Li4SrCu2 in Cmmm was studied in r2SCAN meta-GGA, where its volume equals 20.6 Å³ per atom.

HoGG (Ho<sub>3</sub>Ga<sub>5</sub>O<sub>12</sub>) in Ia-3d, cubic was studied in r2SCAN meta-GGA, where its volume equals 11.4 Å³ per atom. Measurements on it find a volume of 11.60 Å³/atom (300 K, diffraction).

La<sub>4</sub>Bi<sub>2</sub>O (lanthanum bismuth oxide) in I4/mmm, tetragonal was studied in r2SCAN meta-GGA, where its volume equals 30.2 Å³ per atom.

Within r2SCAN meta-GGA, the Pt-Al compound Pt<sub>3</sub>Al in Pm-3m, cubic is found to have a volume of 14.7 Å³ per atom.

the Ba-Ni-Sn compound BaNi<sub>4</sub>Sn<sub>12</sub> in Im-3, cubic was studied in r2SCAN meta-GGA, where its volume equals 23.3 Å³ per atom.

Within r2SCAN+rVV10, Sc<sub>2</sub>Ti<sub>3</sub>Si<sub>4</sub> (scandium titanium silicide) in P2<sub>1</sub>/c, monoclinic is found to have a volume of 16.3 Å³ per atom.

Sr8Cu8ClF31 in Cm was studied in r2SCAN+U, where its volume equals 14.3 Å³ per atom.

Within r2SCAN meta-GGA, CaZr<sub>7</sub>Ta<sub>8</sub>C<sub>16</sub> (calcium zirconium tantalum carbide) in P-1, triclinic is found to have a volume of 12.1 Å³ per atom.

Ta2PtTe7 in C2/m was studied in r2SCAN+D4, where its volume equals 28.1 Å³ per atom.

Ca3Ni2Al9 in Immm was studied in r2SCAN+rVV10, where its volume equals 18.5 Å³ per atom.

Within r2SCAN meta-GGA, monoclinic NdRh3Sb2 in C2/m is found to have a volume of 19.7 Å³ per atom.

La4Cu3Sb8 in I-42m was studied in r2SCAN+rVV10, where its volume equals 26.1 Å³ per atom.

Within r2SCAN+rVV10, Bi<sub>2</sub>VO<sub>5</sub> (bismuth vanadium oxide) in Ama2, orthorhombic is found to have a volume of 13.7 Å³ per atom.

Rb<sub>4</sub>SnO<sub>3</sub> (rubidium tin oxide) in Pbca, orthorhombic was studied in r2SCAN+rVV10, where its volume equals 23.8 Å³ per atom.

Ti4C2O in C2/m was studied in r2SCAN meta-GGA, where its volume equals 11.3 Å³ per atom.

Within r2SCAN+rVV10, K<sub>3</sub>Cu<sub>3</sub>As<sub>2</sub> (potassium copper arsenide) in R-3m, rhombohedral is found to have a volume of 23.8 Å³ per atom.

Within revTPSS, the Zr-Ta-Co compound Zr<sub>2</sub>TaCo<sub>2</sub> in Immm, orthorhombic is found to have a volume of 16.5 Å³ per atom.

Within r2SCAN meta-GGA, the Ce-Pt-Au compound CePt<sub>2</sub>Au<sub>3</sub> in P6/mmm, hexagonal is found to have a volume of 19.8 Å³ per atom.

the Ca-Ti compound CaTi<sub>63</sub> in Fmm2, orthorhombic was studied in GGA-PBEsol, where its volume equals 16.9 Å³ per atom.

Bi<sub>3</sub>ScO<sub>6</sub> (bismuth scandium oxide) in R-3, rhombohedral was studied in r2SCAN meta-GGA, where its volume equals 16.1 Å³ per atom.

Mg8V5O16 in C2/m was studied in r2SCAN+U, where its volume equals 10.2 Å³ per atom.

Co3InSnS2 in R-3m was studied in r2SCAN meta-GGA, where its volume equals 15.4 Å³ per atom.

Ti<sub>6</sub>C<sub>3</sub>N<sub>2</sub>H in C2/m, monoclinic was studied in r2SCAN meta-GGA, where its volume equals 9.9 Å³ per atom.

Sr<sub>3</sub>GeO in Pnma, orthorhombic was studied in HSE06 hybrid DFT, where its volume equals 25.8 Å³ per atom. In experiments on it, the volume is 25.73 Å³/atom (diffraction).